First-principles data

Crystal & Space group & Case & Method & Remark & Result & expt. \\
\hline
CsCl-type PdIn & - & -2% biaxial strain parallel to (111) & r²SCAN & - & a-axis length 3.246 angstrom; crystal density 10.76 g/cm3; mean nearest-neighbour (NN) spacing 2.785 angstrom; distance from palladium to the closest atom in its first coordination shell 2.785 angstrom; distance from palladium to the furthest atom in its first coordination sphere 2.886 angstrom; εzz (z normal to the (111) plane) 2.019 % & unstrained PdIn (CsCl type, Pm-3m): a = 3.246 Å \\
WTiMo2Te8 (tungsten titanium molybdenum telluride) & Pmm2 & under 1.5 GPa pressure & rVV10 & - & near-Fermi-level density of states (DOS, window half-width ≈ 0.4 eV) 0.475 states/eV per atom & - \\
RhPt5 intermetallic & C2/m & - & HSE06 & - & E_f 0.0 eV atom⁻¹ & - \\
Al2WO6 (aluminum tungsten oxide) & P-31m & - & SevenNet-0+D3(BJ) (machine-learned potential) & - & atomic volume 10 Å³/atom & - \\
CdHgS2 & Cm & on the lattice of MgHgS2 & HSE06 & - & computed Eg 1.3 eV & - \\
Bi2O3 & R-3c & - & r²SCAN & without LO-TO splitting & highest-frequency Γ mode without LO–TO splitting 534 1/cm & - \\
NbCoCu4 intermetallic & F-43m & - & LDA & - & E_f 0.1 eV atom⁻¹ & - \\
Pb2Sn2MgTe5 (lead tin magnesium telluride) & R3m & - & r²SCAN & - & crystal density 6.771 g/cm3; mean nearest-neighbour (NN) spacing 3.145 angstrom; a-axis length 4.494 angstrom; c lattice constant 55.28 angstrom; mean distance between the magnesium site and the 2 closest atoms 3.008 angstrom & - \\
CsLi2F3 (cesium lithium fluoride) & Immm & - & PET-MAD-S 1.6 (machine-learned potential) & - & E_f -3.0 eV atom⁻¹ & - \\
Cs2MgH4 (cesium magnesium hydride) & I4/mmm & - & GLLB-SC & - & computed Eg 6.4 eV & - \\
PdAu2In intermetallic & Fm-3m & - & LAK & - & atomic volume 19 Å³/atom & - \\
NbMo2Ru9 intermetallic & P-3m1 & - & HSE06 & - & atomic volume 14 Å³/atom & - \\
TiIrPt2 intermetallic & P4/mmm & - & PBEsol & - & atomic volume 15 Å³/atom & - \\
GeSe (germanium selenide) & R-3m & - & rVV10 & without LO-TO splitting & highest-frequency Γ mode without LO–TO splitting 240 1/cm & GeSe (gamma, hexagonal layered, P63mc): highest zone-centre phonon = 269 cm⁻¹ (Raman spectroscopy) \\
TiIr7 intermetallic & Fm-3m & - & GFN1-xTB (tight binding) & without LO-TO splitting & highest-frequency Γ mode without LO–TO splitting 172 1/cm & - \\
Rb6OTe2 & Fm-3m & - & r²SCAN & - & atomic volume 38 Å³/atom & - \\